DFT (PBEsol) gives the (110) surface of Pb4SnS5 (I4/m) (13.1 Å film) a calculated energy band gap of 0.76 eV. Experimentally, bulk Pb0.8Sn0.2S (alloy, Pnma) has a band gap of 1.22 eV (295 K, diffuse reflectance).
DFT (PBEsol) gives a tellurium atom occupying a selenium lattice site in Se$_{4}$SnY$_{5}$ (I4/m) (1 in 12) a density of states within about 0.4 eV of the Fermi energy of 0.411 states/eV per atom.
r2SCAN+SOC predicts that C$_{5}$Nb$_{2}$Ti$_{3}$ (C2/m) has a calculated energy band gap of 0.00 eV.
DFT (PBEsol) gives the (11-20) surface of HgGa4Sb4Te (R3m) (8.7 Å film) a calculated energy band gap of 0.59 eV.
DFT-LDA predicts that La$_{3}$P$_{2}$Pt$_{3}$ (Cmcm) has a density of states within about 0.4 eV of the Fermi energy of 0.499 states/eV per atom.
r2SCAN meta-GGA gives Ge$_{4}$Pt$_{3}$RuZr$_{4}$ (Pm) a mean separation ⟨d⟩ between ruthenium and its 4 closest neighbors of 2.503 Å and a mean separation ⟨d⟩ between platinum and its 4 closest neighbors of 2.561 Å.
r2SCAN+SOC gives a tin atom occupying a zinc lattice site in Ag$_{5}$Mg$_{5}$Zn$_{2}$ (C2/m) (1 in 6) a density of states within about 0.4 eV of the Fermi energy of 0.284 states/eV per atom.
PET-OMAD-S (machine-learned potential) predicts that a (11$\bar{2}$0)-oriented ordered In$_{0.5}$Ga$_{0.5}$P$_{0.75}$As$_{0.25}$ surface (P3m1) (6.0 Å film) has a surface energy γ of 0.61 J m⁻².
r2SCAN meta-GGA predicts that a (010)-oriented orthorhombic cobalt diselenide surface (Pnnm) (17.2 Å film) has a density of states within about 0.2 eV of the Fermi energy of 0.574 states/eV per atom.
BEEF-vdW predicts that a neutral Y-on-Ge antisite (site 2 of 3) in Y2Cu3GaGe4 (P-4m2) (30-atom cell, from the pure elements) (remark: doubtful: it includes the strain energy of another functional's geometry) has a formation enthalpy of 1.44 eV.
r2SCAN meta-GGA predicts that Cu$_{2}$InNi (P4/mmm) has a density of states within about 0.4 eV of the Fermi energy of 0.433 states/eV per atom.
OFR2 gives AsF$_{5}$KORb (Imm2) (remark: doubtful) a directionally averaged hole effective mass (harmonic mean) of 3.117 m_e.
r2SCAN meta-GGA predicts that a neutral missing silicon atom in clinohedrite (CaH$_{2}$O$_{5}$SiZn) (40-atom cell, from the pure elements) has a formation enthalpy of 13.39 eV.
r2SCAN meta-GGA predicts that a (110)-oriented NbSiTa surface (Fmmm) (4.4 Å film) has a density of states within about 0.2 eV of the Fermi energy of 0.654 states/eV per atom.
r2SCAN meta-GGA gives the (110) surface of AgAsO3 (C2/m) (8.2 Å film) (remark: doubtful: it includes the strain energy of another functional's geometry) a surface energy γ of 0.69 J m⁻².
DFT-LDA predicts that PdSi$_{2}$Ti$_{2}$ (P4/mbm) has a cell volume per atom of 14.2 Å^3/atom.